Computed values

Al7O9N [C2/m] was studied in r2SCAN meta-GGA, where its atomic volume equals 10.0 Å3/atom.

Within r2SCAN meta-GGA, PtLi₂Si₃ [#194] is found to have a shear modulus of 67 GPa and a Young's modulus E of 169 GPa.

Within r2SCAN meta-GGA, Al₃Co [#62] is found to have a theoretical density of 4.14 g/cm^3, a formation energy ΔE_cp relative to the most competing phases of 16 meV/atom, a cohesive energy of 4.23 eV per atom and a DOS at E_F of 0.24 per eV per atom.

KTaTeO6 [Imma] was studied in HSE06 hybrid DFT, where its E_f equals -1.98 eV per atom.

VThN₂ [#62] was studied in r2SCAN meta-GGA, where its bulk modulus B_0 equals 196 GPa.

Ba5Ru2O9I2 [R3m] was studied in r2SCAN+rVV10, where its atomic volume equals 22.0 Å3/atom.

Within r2SCAN+U, CrMnCaO₄ [#7] is found to have a bulk modulus B_0 of 176 GPa.

Within r2SCAN+U, RuNi₁₃O₁₄ [#148] is found to have an E_f of -1.14 eV per atom.

Within r2SCAN, at 300 K with vibrations, pentavanadium octasulfide [#12] is found to have a phonon-corrected volume V at 300 K from the r2SCAN meta-GGA of 19.42 Å3/atom.

Within r2SCAN meta-GGA, a (101)-oriented RhNiPrAs₂ surface [#129] is found to have a work function of 3.18 eV.

Bi2O3 [Fd-3m] was studied in r2SCAN+rVV10, where its E_f equals -1.29 eV per atom. Experiment gives Bi2O3 (P21/c) a formation enthalpy of -570.7 kJ/mol (298 K, Kubaschewski thermochemical tables).

Within r2SCAN meta-GGA, ZnSc₂S [#63] is found to have a magnetization M of 0.00 μB/atom.

InNi₄Ho [#65] was studied in r2SCAN meta-GGA, where its shear modulus equals 63 GPa and its Young's modulus E equals 166 GPa.

GaKSi₂Te₆ [#140] was studied in DFT (PBEsol), where its shear modulus equals 7 GPa and its Young's modulus E equals 18 GPa.

Au₄Pt₅Pd₃ [#2] was studied in DFT (PBEsol), where its atomic volume equals 15.5 Å3/atom.

Within HSE06 hybrid DFT, NbBa₃K₃O₇ [#146] is found to have a computed direct gap E_g^dir of 4.69 eV, a theoretical density of 4.66 g/cm^3 and a formation energy ΔE_cp relative to the most competing phases of 69 meV/atom.